{"compound": "CoPt4Zn", "space_group": "#123", "method": "PET-OMat-S (machine-learned potential)", "formation energy [eV/atom]": -0.25}
{"compound": "Ru4RhNi", "space_group": "#156", "method": "PBEsol", "formation energy [eV/atom]": 0.06}
{"compound": "CsLiO2", "space_group": "C2/c", "method": "SevenNet-l3i5 (machine-learned potential)", "remark": "doubtful: it relaxed to a cell whose proportions differ from the given one's by over 8%", "formation energy [eV/atom]": -1.16}
{"compound": "Fe3Sn4", "space_group": "#12", "method": "r2SCAN", "formation energy [eV/atom]": 0.11}
{"compound": "Li2PbSnS2Se2", "space_group": "#113", "method": "r2SCAN", "formation energy [eV/atom]": -0.93}
{"compound": "CaBi2S4", "space_group": "R-3m", "method": "r2SCAN+D3(BJ)", "formation energy [eV/atom]": -1.05}
{"compound": "Sc6In2N", "space_group": "#225", "method": "HSE06", "remark": "doubtful: it includes the strain energy of another functional's geometry", "formation energy [eV/atom]": -0.81}
{"compound": "IrCo3Ni", "space_group": "#44", "method": "HSE06", "remark": "doubtful: it includes the strain energy of another functional's geometry", "formation energy [eV/atom]": -0.01}
{"compound": "CaCu4P2", "space_group": "#65", "method": "LDA", "remark": "doubtful: it includes the strain energy of another functional's geometry", "formation energy [eV/atom]": -0.45}
{"compound": "BaAg2SnSi", "space_group": "#107", "method": "PET-OMat-S (machine-learned potential)", "formation energy [eV/atom]": -0.31}
{"compound": "Pb2Cd3SeTe4", "space_group": "#8", "method": "r2SCAN", "formation energy [eV/atom]": -0.47}
{"compound": "Y2PtZn", "space_group": "P4/mmm", "method": "r2SCAN+rVV10", "formation energy [eV/atom]": -0.85}
{"compound": "HfZr2N", "space_group": "Cmc21", "method": "PET-OMat-S (machine-learned potential)", "formation energy [eV/atom]": -0.96}
{"compound": "Fe8Pt", "space_group": "#139", "system": "FM state", "method": "SOGGA", "remark": "doubtful: it includes the strain energy of another functional's geometry", "formation energy [eV/atom]": 0.01}
{"compound": "Pt3Al", "space_group": "#140", "experimental value": "Pt3Al (P4/mbm): formation enthalpy = -280 kJ/mol (quoted from the de Boer 1988 and Pretorius 1991 compilations)", "method": "AM05", "remark": "doubtful: it includes the strain energy of another functional's geometry", "formation energy [eV/atom]": -0.71}
{"compound": "CeNi2P2", "space_group": "#139", "method": "PET-OMat-S (machine-learned potential)", "formation energy [eV/atom]": -1.01}
{"compound": "Zr2TiNi4Si4", "space_group": "#44", "method": "r2SCAN", "formation energy [eV/atom]": -0.88}
{"compound": "ZrMnNi6", "space_group": "#123", "method": "MACE-MPA-0 (machine-learned potential)", "formation energy [eV/atom]": -0.25}
{"compound": "PtPd2In", "space_group": "P4/mmm", "method": "PET-OMat-S (machine-learned potential)", "formation energy [eV/atom]": -0.43}
{"compound": "MgIrLi2", "space_group": "#216", "method": "r2SCAN", "formation energy [eV/atom]": -0.14}
{"compound": "ordered Rb0.25Li0.75InH", "space_group": "#6", "method": "PBEsol", "formation energy [eV/atom]": -0.09}
{"compound": "TaHfW4", "space_group": "#12", "method": "r2SCAN", "formation energy [eV/atom]": -0.04}
{"compound": "Rb2NiBrCl2I", "space_group": "#38", "method": "PET-OMat-S (machine-learned potential)", "formation energy [eV/atom]": -1.33}
{"compound": "Pb3Nb2SnO9", "space_group": "#164", "method": "r2SCAN", "formation energy [eV/atom]": -1.94}